Simulation summary

Ca2SnO4 (Pbam), (100) surface, 8.6 Å film; HSE06; theoretical band gap 2.95 eV; vs lab value: bulk Ca2SnO4 (Pbam): band gap = 5.05 eV
Rh3P2 (C222), S replacing P, 1 in 12; PBEsol (remark: doubtful: it relaxed to a cell whose proportions differ from the given one's by over 8%); substitutional energy 0.65 eV
Rh2NdGe2 (I4/mmm); HSE06; net magnetization 0.76 Bohr magnetons per atom; vs lab value: saturation moment per atom = 0.518 μB (in a saturating field, 4.2 K, extraction magnetometry)
Cd2Mg2Cs4SbAs3 (Fmm2); HSE06 (remark: doubtful: it includes the strain energy of another functional's geometry); formation energy referenced to the P-4m2 phases of Cs2MgCdAs2 and Cs2MgCdSb2 9.145 meV/atom
Tl2PdBr4Cl2 (I4/mmm); HSE06; density 5.521 g cm⁻³; average nearest-neighbour interatomic distance 2.673 Å; lattice parameter a 7.317 Å; cell length c 10.18 Å; mean nearest-neighbour distance of Cl 2.313 Å; mean nearest-neighbour distance of Br 2.463 Å
CuAu-ordered copper indium sulfide, Pd replacing In, 1 in 8; HSE06 (remark: doubtful: the moment doesn't fit the electron count, so bands are partly filled on this k-mesh); theoretical largest Eg near the Fermi energy 0.298 eV; theoretical gap between the highest occupied and lowest unoccupied levels 0.000 eV; cell spin magnetic moment 1.25 Bohr magnetons; max. atomic spin moment ms 0.754 Bohr magnetons; vs lab value: undoped CuInS2 (phase not stated): band gap = 1.55 eV (77 K)
ZnCd4S4Te (100) surface (I-4m2), 4.1 Å film; HSE06; IP 5.60 eV
NiEu2BaO5 (Immm); HSE06; max. atomic spin moment ms 5.975 Bohr magnetons
InAgAuPd (I-4m2); r2SCAN; density of states within about 0.4 eV of the Fermi energy 0.339 states/eV per atom
Mg2STe (110) surface (I-42d), 6.4 Å film; HSE06; surface formation energy 0.47 J/m^2
GeSi5 (010) surface (P21/m), 5.8 Å film, hydrogen-capped; HSE06; theoretical lowest direct bandgap 2.131 eV; surface energy γ relative to the bulk crystal and gas-phase H2 0.129 J/m^2
PdHfSb (010) surface (Pnma), 6.5 Å film; MS-PBEl; electron work function 4.08 eV
Ga4Al3P3As4 (Cm), neutral H interstitial, 28-atom cell, from the pure elements; r2SCAN+rVV10; E_form 1.93 eV
Hf3S2Se2Te2 (C2), atomically thin sheet, 2 layers; rev-vdW-DF2; EA 5.17 eV
copper bismuth oxide (100) surface (I4/mmm), 5.9 Å film; r2SCAN+SOC (remark: doubtful: it includes the strain energy of another functional's geometry); surface formation energy 0.79 J/m^2
GaRhY (010) surface (Pnma), 4.3 Å film; PBEsol; electron work function 3.60 eV
NbAl2KO6 (C2/c); LDA (remark: doubtful); orientationally averaged effective hole mass (harmonic average) 4.195 m_0
Sc6Ge2N (Fm-3m); PET-MAD-S 1.6 (machine-learned potential); average volume per atom 18.4 Å3/atom
VWO4 (100) surface (Pmn21), 5.6 Å film; HSE06; theoretical band gap 1.43 eV
lanthanum niobate (I41/a), Rh replacing Nb, 1 in 8; N12 (remark: doubtful: it includes the strain energy of another functional's geometry); substitutional energy 9.43 eV
Sn3Pb3S2Se4 (10-10) surface (P-3m1), 10.9 Å film; LDA; IP 4.88 eV
GeSi4C2 (Cm), Al replacing Si (site 5 of 8), 1 in 24; PET-MAD-S 1.6 (machine-learned potential); substitutional energy 0.95 eV
PdPtNi2Si2 (P21/m); N12 (remark: doubtful: it includes the strain energy of another functional's geometry); formation energy -0.82 eV per atom
AlTi2C MAX phase (P63/mmc), Cr replacing Ti, 1 in 16; HSE06; density of states within about 0.4 eV of the Fermi energy 0.283 states/eV per atom